Au₃In₂ in #164 by DFT (PBE) => average DOS within approximately ±0.2 eV of the Fermi level 0.296 states/eV per atom
NbSe2, sheet, +1.5% uniaxial strain in its plane, at right angles to a shortest lattice vector, other dimensions held by DFT (PBEsol) => average DOS within approximately ±0.2 eV of the Fermi level 0.914 states/eV per atom
NiAs-type aluminum phosphide in #194 by DFT (LDA) => average DOS within approximately ±0.2 eV of the Fermi level 0.168 states/eV per atom, Fermi velocity averaged over the Fermi surface 5.916 10⁵ m/s
NbW₃ in #123, +3% shear deformation between [100] and [001] by DFT (LDA) => average DOS within approximately ±0.2 eV of the Fermi level 0.382 states/eV per atom, Fermi velocity averaged over the Fermi surface 8.218 10⁵ m/s, E(ε) − E(0) 5.541 meV per atom, shear stress σs 3.616 GPa
AuCuSn₂ in #164, +1.5% uniaxial deformation along [11̄00], cell otherwise fixed by revPBE+D3(BJ) (remark: doubtful: the k-mesh, or the interpolation on it, may be too coarse) => average DOS within approximately ±0.2 eV of the Fermi level 0.319 states/eV per atom, Fermi velocity averaged over the Fermi surface 11.35 10⁵ m/s
CdCoO₂ in #166, -2.4% equibiaxial strain in (112̄0) by DFT (PBEsol) => average DOS within approximately ±0.2 eV of the Fermi level 0.885 states/eV per atom, Fermi velocity averaged over the Fermi surface 0.902 10⁵ m/s, spin polarisation near the Fermi level -97.37 %, largest on-site spin moment 2.450 μB, E(ε) − E(0) 3.522 meV per atom, average in-plane stress (tensile positive) -2.330 GPa
GdYGe₂ in #38 by DFT (PBEsol) => average DOS within approximately ±0.2 eV of the Fermi level 0.571 states/eV per atom, Fermi velocity averaged over the Fermi surface 4.006 10⁵ m/s, spin polarisation near the Fermi level -12.57 %, largest on-site spin moment 6.999 μB
WMnP₂Br₂ in #187 by DFT (PBE) => average DOS within approximately ±0.2 eV of the Fermi level 0.365 states/eV per atom, spin polarisation near the Fermi level -33.73 %, largest on-site spin moment 4.777 μB
ordered Zr₀.₆Ti₀.₄N in #12, +4.5% shear deformation between [001] and [010] by DFT (r2SCAN) => average DOS within approximately ±0.2 eV of the Fermi level 0.386 states/eV per atom, E(ε) − E(0) 13.24 meV per atom, shear stress σs 8.454 GPa
MnB₂VO₆ in #148, +1.12% shear deformation between [112̄0] and [11̄00] by DFT (PBEsol) => average DOS within approximately ±0.2 eV of the Fermi level 0.435 states/eV per atom, spin polarisation near the Fermi level 100 %, largest on-site spin moment 4.108 μB, E(ε) − E(0) 0.349 meV per atom, shear stress σs 1.131 GPa
CrNiSe₂ in #164 by DFT (PBE) => average DOS within approximately ±0.2 eV of the Fermi level 0.590 states/eV per atom, Fermi velocity averaged over the Fermi surface 3.076 10⁵ m/s, spin polarisation near the Fermi level 58.38 %, largest on-site spin moment 2.815 μB
NiGaZn2 in P4/mmm by revTPSS => average DOS within approximately ±0.2 eV of the Fermi level 0.334 states/eV per atom, Fermi velocity averaged over the Fermi surface 8.017 10⁵ m/s
bcc sodium, P = 2 GPa by DFT (PBE) => average DOS within approximately ±0.2 eV of the Fermi level 0.415 states/eV per atom, Fermi velocity averaged over the Fermi surface 11.20 10⁵ m/s, Drude ħω_p (rms average over x, y and z) 6.519 eV, directionally averaged resistivity–mean free path product 12.52 10⁻¹⁶ Ω m² [expt.: Na (Im-3m) at ambient pressure: plasma energy 5.7 eV (Drude fit to optical data)]
Hf2Zr2C3N in R3m, +2% uniaxial strain along [0001] by DFT (LDA) => average DOS within approximately ±0.2 eV of the Fermi level 0.170 states/eV per atom, E(ε) − E(0) 6.713 meV per atom, uniaxial stress (tension positive) 8.838 GPa
lithium indium oxide (LiInO₂) in #123 by DFT (PBEsol) (remark: doubtful) => average DOS within approximately ±0.2 eV of the Fermi level 0.069 states/eV per atom
Nb₂CN in #44, biaxially strained by +3% in the (010) plane, cell otherwise fixed by DFT (PBE) => average DOS within approximately ±0.2 eV of the Fermi level 0.564 states/eV per atom, Fermi velocity averaged over the Fermi surface 3.199 10⁵ m/s, E(ε) − E(0) 40.61 meV per atom, average in-plane stress (tensile positive) 18.27 GPa
In₂Sn₅ in #12, +2% uniaxial deformation along [100], cell otherwise fixed by DFT (PBE) => average DOS within approximately ±0.2 eV of the Fermi level 0.518 states/eV per atom
RhCu in Pmma, +1.2% uniaxial strain along [010] by DFT (PBEsol) => average DOS within approximately ±0.2 eV of the Fermi level 1.335 states/eV per atom, Fermi velocity averaged over the Fermi surface 2.485 10⁵ m/s, spin polarisation near the Fermi level -10.52 %, largest on-site spin moment 0.625 μB
rock-salt cadmium telluride, -2.25% uniaxial deformation along [110], cell otherwise fixed by DFT (LDA) => average DOS within approximately ±0.2 eV of the Fermi level 0.460 states/eV per atom, Fermi velocity averaged over the Fermi surface 5.834 10⁵ m/s
KCaWNbO₆ in #216, P = 2.5 GPa by DFT (r2SCAN) => average DOS within approximately ±0.2 eV of the Fermi level 0.231 states/eV per atom
BaHf3O6 in P4/mmm, on the lattice of BaTi3O6 by PBE+U => average DOS within approximately ±0.2 eV of the Fermi level 0.467 states/eV per atom
La₂ScRuO₆ in #123 by DFT (r2SCAN) => average DOS within approximately ±0.2 eV of the Fermi level 0.198 states/eV per atom, spin polarisation near the Fermi level -95.13 %, largest on-site spin moment 0.777 μB
silicon carbide (SiC) in #187 by MS2 => average DOS within approximately ±0.2 eV of the Fermi level 0.266 states/eV per atom, Fermi velocity averaged over the Fermi surface 11.12 10⁵ m/s
hcp zinc, +2% axial strain in the [0001] direction by DFT (PBE) => average DOS within approximately ±0.2 eV of the Fermi level 0.189 states/eV per atom
CoNi2Si6 in P-3m1, +0.75% biaxial strain in the (0001) plane by TPSS => average DOS within approximately ±0.2 eV of the Fermi level 0.201 states/eV per atom
HfSnSe₄ in #10, lattice fixed to that of HfPtSe₄ by DFT (LDA) => average DOS within approximately ±0.2 eV of the Fermi level 0.151 states/eV per atom
L21 MnPd₂Ge, biaxially strained by +3% in the (001) plane, cell otherwise fixed by WC => average DOS within approximately ±0.2 eV of the Fermi level 0.548 states/eV per atom, Fermi velocity averaged over the Fermi surface 5.374 10⁵ m/s, spin polarisation near the Fermi level -1.76 %, largest on-site spin moment 3.888 μB
TaNb₂C₃ in #71 by DFT (PBE) => average DOS within approximately ±0.2 eV of the Fermi level 0.336 states/eV per atom
HfTa₂NbN₄ in #156 by DFT (PBE) => average DOS within approximately ±0.2 eV of the Fermi level 0.420 states/eV per atom
Ti₃Se₄ in #12, +3% shear deformation between [001] and [010] by DFT (PBEsol) => average DOS within approximately ±0.2 eV of the Fermi level 0.842 states/eV per atom, largest on-site spin moment 0.000 μB, E(ε) − E(0) 2.653 meV per atom, shear stress σs 1.518 GPa
TiMoSeS in #156, +1.5% axial strain in the [112̄0] direction by DFT (PBEsol) => average DOS within approximately ±0.2 eV of the Fermi level 0.710 states/eV per atom, Fermi velocity averaged over the Fermi surface 3.725 10⁵ m/s, E(ε) − E(0) 1.757 meV per atom, uniaxial stress (tension positive) 2.521 GPa
tungsten digermanide (WGe₂) in #139 by DFT (r2SCAN) => average DOS within approximately ±0.2 eV of the Fermi level 0.203 states/eV per atom, Fermi velocity averaged over the Fermi surface 4.673 10⁵ m/s